Computed values

[PET-OMAD-S (machine-learned potential)] orthorhombic ordered AlP0.5As0.5 (Pmn2_1, orthorhombic): volume per atom = 21.6 Å3/atom
[DFT (LDA)] tetragonal TlCsIBr2 (P4/mmm, tetragonal): volume per atom = 38.9 Å3/atom
[PET-MAD-S 1.6+D3(BJ) (machine-learned potential)] rhombohedral VAlC2 (R3m, rhombohedral): volume per atom = 11.6 Å3/atom
[DFT-PBEsol] orthorhombic Ni3FeSi2 (Amm2, orthorhombic): volume per atom = 10.5 Å3/atom
[rev-vdW-DF2] monoclinic Mo2WTaS8 (Cm, monoclinic): volume per atom = 18.0 Å3/atom
[PET-OMat-S+D3(BJ) (machine-learned potential)] MgSiN2 (P3m1): volume per atom = 10.8 Å3/atom
[PET-OMAD-S (machine-learned potential)] tetragonal AgAl (P4/mmm, tetragonal): volume per atom = 16.1 Å3/atom [observed: AgAl (R-3m): volume 17.18 Å³/atom (diffraction)]
[PET-OMat-S (machine-learned potential)] tetragonal CrWO6 (P4/mmm, tetragonal): volume per atom = 13.7 Å3/atom
[DFT-r2SCAN] rhombohedral Pt3PdSr2 (R-3m, rhombohedral): volume per atom = 20.1 Å3/atom
[SevenNet-l3i5 (machine-learned potential)] CoCu2 (I4/mmm): volume per atom = 11.6 Å3/atom
[rVV10] hexagonal Al2B2PN3 (P-6m2, hexagonal): volume per atom = 12.6 Å3/atom
[PET-MAD-S 1.6 (machine-learned potential)] ε-SnAg3 (Pmmn, orthorhombic): volume per atom = 18.9 Å3/atom [observed: volume 18.49 Å³/atom (diffraction)]
[SevenNet-l3i5 (machine-learned potential)] trigonal IrAg2Mn9N3 (P-3m1, trigonal): volume per atom = 12.2 Å3/atom
[PET-OMAD-S+D3(BJ) (machine-learned potential)] cubic ordered AlAs0.75P0.25 (P-43m, cubic): volume per atom = 21.6 Å3/atom
[DFT-PBEsol] TaVP2 (Imm2): volume per atom = 14.3 Å3/atom
[DFT-PBE] monoclinic InSc5N6 (C2/m, monoclinic): volume per atom = 11.7 Å3/atom